First-principles data

| crystal | space group | system | functional | remark | result | measured |
|---|---|---|---|---|---|---|
| BaSrCu4O4 | No. 119 | - | r²SCAN | - | mixing energy relative to SrCu2O2 and BaCu2O2 in the I41/amd structure 8.619 meV/atom | - |
| (100)-oriented In2GaAs3 surface | No. 119 | 4.2 Å slab | HSE03 | - | calculated lowest direct bandgap 1.678 eV | - |
| (100)-oriented ZrTiO4 surface | No. 119 | 3.9 Å slab | GGA-PBEsol | - | calculated lowest direct bandgap 3.859 eV | bulk ZrTiO4 (alloy, Pbcn): band gap = 3.65 eV (diffuse reflectance at room temperature) |
| AlB2-type NbB2 | No. 191 | neutral Nb vacancy defect (Vac_Nb), 24-atom host supercell | GGA-PBEsol | - | N(E) within ~0.4 eV of EF 0.246 states/eV per atom | - |
| (10-10)-oriented 2H-SiGe surface | - | 6.8 Å slab, dangling bonds saturated with H | GGA-PBEsol | doubtful | γ (relative to bulk and molecular H2) 0.240 J/m² | - |
| (10-10)-oriented hexagonal close-packed Ru surface | - | 9.3 Å slab | PBE+rVV10L | doubtful: it includes the strain energy of another functional's geometry | surface energy σ 3.44 J/m² | - |
| P-Cu2WS4 | - | 2D sheet, 3 layers thick | HSE | - | calculated lowest direct bandgap 2.443 eV | - |
| Cs2NbSbW2O12 | No. 12 | - | GGA-PBEsol | - | reciprocal of the direction-averaged inverse hole effective mass 1.749 m_0; Γ-point frequency of the computational cell's topmost phonon branch 934.9 cm⁻¹ | - |
| LaFe4Sb12 | No. 204 | - | GGA-PBE | - | max. atomic spin moment ms 0.444 μB | - |
| VP | - | (10-10) film, about 8 Å thick | GGA-PBEsol | - | WF 4.83 eV | - |
| YNi2Si2 | I4/mmm | (100) surface, 3.9 Å film | MACE-MPA-0 (machine-learned potential) | - | surface energy σ 1.62 J/m² | - |
| WTe2 | - | neutral antisite W on the Te sublattice (W_Te) in a sheet, 36-atom host supercell | HSE | - | conduction band minimum below the vacuum level 3.91 eV | - |
| Zr2Ti3N5 | No. 166 | vanadium substitutional on Ti (site 1 of 2), site fraction 1/12 | r²SCAN | - | unit cell dimension a 3.094 Å; cell parameter along the c axis 37.89 Å; average distance from the impurity site to the 6 nearest atoms 2.148 Å; volume change per atom -0.423 % | - |
| In4As3Sb | No. 38 | Si substitutional on As (Si_As) (site 2 of 2), 16.7% Si substitution | GGA-PBE | - | unit cell dimension a 4.442 Å; b 8.885 Å; cell parameter along the c axis 12.60 Å; average distance from the impurity site to the 4 nearest atoms 2.617 Å; volume change per atom -0.806 % | - |
| B20 CoSi | No. 198 | neutral antisite Co on the Si sublattice (Co_Si), Co-rich limit, 32-atom supercell | GGA-PBE | - | defect formation energy 0.77 eV | - |
| Hf4CN2 | No. 119 | - | GGA-PBE | - | N(E) within ~0.4 eV of EF 0.491 states/eV per atom; mixing energy relative to Hf4N3 and Hf4C3 in the I4/mmm structure -6.903 meV/atom | - |
| (010)-oriented Ga2AsSb surface | No. 26 | 7.3 Å slab | GGA-PBE | - | surface energy σ 0.38 J/m² | - |
| low cristobalite (SiO2) | - | (001) facet, 10.7 Å slab | SevenNet-l3i5 (machine-learned potential) | - | surface energy σ 1.90 J/m² | SiO2 (phase not stated): mean surface energy = 0.307 J/m² (silica) |
| D019 ZrNi3 | No. 194 | neutral Zr vacancy defect (Vac_Zr), Ni-rich limit, 24-atom supercell | GGA-PBEsol | - | defect formation energy 3.27 eV | - |
| (010)-oriented WNbO4 surface | No. 65 | 7.0 Å slab | optB88-vdW | - | WF 5.40 eV | - |
| Ti2N2ClBr | No. 25 | Te substitutional on Br (Te_Br), site fraction 1/4 | r²SCAN | doubtful: it includes the strain energy of another functional's geometry | substitution energy 2.65 eV | - |
| Hf3TiN4 | No. 221 | - | GGA-PBEsol | - | unit cell dimension a 4.436 Å | - |
| Ru4IrCu3Al6 | Amm2 | Sn substituting for Al (site 2 of 6), 8.33% Sn | r²SCAN | - | N(E) within ~0.4 eV of EF 0.458 states/eV per atom | - |
| Hf2ZrSnO8 | No. 47 | - | GGA-PBEsol | - | average nearest-neighbor distance around Zr (CN = 6) 2.090 Å | - |
| Bi3Se4 | No. 166 | 2D sheet, 1 layer thick | r²SCAN | - | WF 4.57 eV | - |
| CuGaGe2O6 | No. 146 | neutral Cu vacancy defect (Vac_Cu), 40-atom supercell, referenced to the pure elements | MACE-MPA-0 (machine-learned potential) | - | defect formation energy -0.93 eV | - |
| TlSe-type InTe | - | - | PET-MAD-S 1.6 (machine-learned potential) | - | average volume per atom 33.2 Å³ per atom | InTe (Fm-3m): volume = 29.22 Å³/atom (diffraction) |
| (100)-oriented Na3AsSe4 surface | No. 114 | 7.4 Å slab | GGA-PBE | - | mean NN distance 2.586 Å; distance between the top and bottom atomic planes of the slab 7.508 Å; smallest interatomic separation 2.331 Å | - |
| BAs | P63/mmc | sheet, 1 layer | rev-vdW-DF2 | doubtful | formation energy per atom 0.52 eV per atom | - |
| Ca2Sn | Pnma | (001) surface, 19.2 Å film | optB88-vdW | - | WF 3.30 eV | - |
| EuOs4Sb12 | No. 204 | neutral antisite Os on the Sb sublattice (Os_Sb), 34-atom host supercell | GGA-PBE | - | total spin magnetic moment of the cell 13.28 μB; max. atomic spin moment ms 6.818 μB | - |
| (100)-oriented ThCoSi3 surface | No. 107 | 12.4 Å slab | r²SCAN+rVV10 | - | surface energy σ 1.64 J/m² | - |